DFT results

r2SCAN+D3(BJ) run on Y2GaInN4 (space group R-3m), neutral In-on-Ga antisite, 32-atom cell finished: theoretical widest gap near the Fermi level = 2.239 eV, theoretical gap between filled and empty levels = 2.239 eV
DFT (PBE) run on ferroelectric lithium niobate (space group R3c) finished: volume = 10.9 Å³/atom [observed: volume = 10.63 Å³/atom (293 K, diffraction)]
r2SCAN+D3(BJ) run on MoSSe (space group P-6m2), V substituting for Mo (next to 6 S), 1 in 8 finished: lattice constant a = 3.240 Å, lattice constant c = 12.49 Å, mean distance from the doped site to its 6 nearest neighbours = 2.364 Å, change in volume per atom = -1.067 %
HSE06 hybrid DFT run on 3R-MoS2 (space group R3m), sheet, 2 layers (remark: doubtful) finished: ionization potential = 5.76 eV [observed: MoS2 (2H monolayer, P63/mmc): ionisation energy = 6.02 eV (monolayer, UPS)]
PET-OMAD-S (machine-learned potential) run on LuOs2Si2 (space group I4/mmm) finished: volume = 16.1 Å³/atom
DFT (PBE) run on Fe2Co3NiO8 (space group R-3m) (remark: doubtful) finished: volume = 9.9 Å³/atom
DFT (PBEsol) run on In (space group Im-3m) finished: volume = 25.8 Å³/atom [observed: In (I4/mmm): volume = 26.02 Å³/atom (diffraction)]
DFT (PBEsol) run on bcc chromium, (0 0 1) facet, film 7.0 angstroms in thickness (remark: doubtful) finished: density of states within about 0.2 eV of the Fermi level = 1.710 states/eV per atom
DFT-LDA run on PbSiO4 (space group Pmn21) finished: lattice constant a = 2.999 Å, lattice constant b = 9.488 Å, lattice constant c = 4.418 Å, density = 7.907 g/cm³, mean distance to the nearest neighbour = 1.876 Å, mean distance from Si to its 6 nearest neighbours = 1.835 Å
PET-OMat-S (machine-learned potential) run on Ta3Nb3As2P4 (space group Cm) finished: formation energy = -0.83 eV/atom
DFT-LDA run on ordered In0.25Ga0.75Se (space group P3m1), Bi-on-Se substitution (BiSe) (site 4 of 4), site fraction 1/16 (remark: doubtful: it includes the strain energy of another functional's geometry) finished: substitution energy = 1.92 eV
DFT (PBE) run on TiSiC2 (space group P3m1), In-on-Ti substitution (InTi) (site 2 of 3), site fraction 1/9 (remark: doubtful) finished: net spin moment of the cell = 0.002 μB, largest spin moment on one atom = 0.000 μB
DFT (PBEsol) run on Rb2KAlF6 (space group Fm-3m) finished: lattice constant a = 8.655 Å [observed: a = 8.689 Å (elpasolite, single crystal, 293 K, single-crystal X-ray diffraction)]
r2SCAN+D3(BJ)-ATM run on Cu2H (space group C2/m), neutral Cu vacancy (VCu), hydrogen-rich, 36 atoms/cell (remark: doubtful: it includes the strain energy of another functional's geometry) finished: formation energy = 0.67 eV
DFT (PBEsol) run on CaPd2Si2 (space group I4/mmm), (100) surface, 8.3 Å film finished: surface energy = 1.34 J/m2
DFT (PBEsol) run on fcc La (space group Fm-3m), (001) surface, 5.1 Å film finished: density of states within about 0.2 eV of the Fermi level = 2.556 states/eV per atom
DFT (PBEsol) run on CuIrAl (space group Pmmm) finished: density of states within about 0.4 eV of the Fermi level = 0.355 states/eV per atom
r2SCAN meta-GGA run on TaSn3Se8, Nb-on-Sn substitution (NbSn) (site 1 of 2) in a sheet, site fraction 1/6 finished: density of states within about 0.4 eV of the Fermi level = 0.282 states/eV per atom
DFT-LDA run on CuInTe2 (space group I-42d), (110) surface, 4.3 Å film finished: electron affinity = 4.08 eV
MACE-MPA-0 (machine-learned potential) run on W (space group Im-3m), (111) surface, 5.5 Å film finished: surface energy = 3.84 J/m2 [observed: W (Im-3m): mean surface energy = 2.9 J/m² (crystal-vapour)]
PET-OMAD-S (machine-learned potential) run on ordered W0.5Mo0.5Al5 (space group P312), neutral Al vacancy (VAl) (site 2 of 5), pure-element reservoirs, 36-atom supercell finished: formation energy = 1.56 eV
PBE+D3(BJ) run on InSbTe3 (space group R3m) finished: lattice constant a = 4.276 Å, lattice constant c = 29.16 Å, density = 6.680 g/cm³, mean distance to the nearest neighbour = 2.985 Å, mean spacing of the layers = 9.721 Å
r2SCAN meta-GGA run on ordered W0.5Mo0.5Ru3 (space group P-6m2), Ag-on-Ru substitution (AgRu) (site 1 of 2), 16.7% Ag doping finished: lattice constant a = 5.517 Å, lattice constant c = 4.379 Å, mean distance from the doped site to its 12 nearest neighbours = 2.742 Å, change in volume per atom = 2.210 %
EAM (force field) run on Pt12PdAu2 (space group C2/m) finished: bulk modulus = 245 GPa
DFT (PBEsol) run on La2MnGa6 (space group Fm-3m) finished: lattice constant a = 8.881 Å, density = 7.122 g/cm³, mean distance to the nearest neighbour = 2.640 Å, shortest distance between two atoms = 2.493 Å
DFT (PBEsol) run on beta-tin nitride, (0001) facet, film 8.6 angstroms in thickness finished: electron affinity = 5.74 eV
PET-OMat-S+D3(BJ) (machine-learned potential) run on Rb4WSeO6 (space group P3) finished: elastic constant C44 = 2.90 GPa, highest zone-centre vibration of the computed cell = 872.4 cm⁻¹, Poisson's ratio (Hill average) = 0.386, longitudinal speed of sound in a polycrystal = 2.719 km/s, transverse speed of sound in a polycrystal = 1.172 km/s, elastic Debye temperature = 137.8 K
PBE+D3(BJ) run on Nb2W2S7Se (space group Pm), neutral S vacancy (VS) (site 2 of 7), pure-element reservoirs, 24-atom supercell finished: formation energy = 3.31 eV
DFT (PBEsol) run on CuAu-I ordered In0.5Ga0.5As (space group P-4m2), Zn-on-Ga substitution (ZnGa), site fraction 1/8 (remark: doubtful) finished: substitution energy = 0.56 eV
HSE06@PBE run on LiSbS3 (space group R3c) finished: theoretical widest gap near the Fermi level = 1.208 eV, theoretical gap between filled and empty levels = 1.208 eV
r2SCAN meta-GGA run on β-Cu2P2O7 (space group C2/m), (110) surface, 10.4 Å film finished: largest spin moment on one atom = 0.729 μB
DFT (PBEsol) run on ferroelectric LiTaO3 (space group R3c), neutral Li-on-Ta antisite, 40-atom cell finished: net spin moment of the cell = 0.032 μB, largest spin moment on one atom = 0.002 μB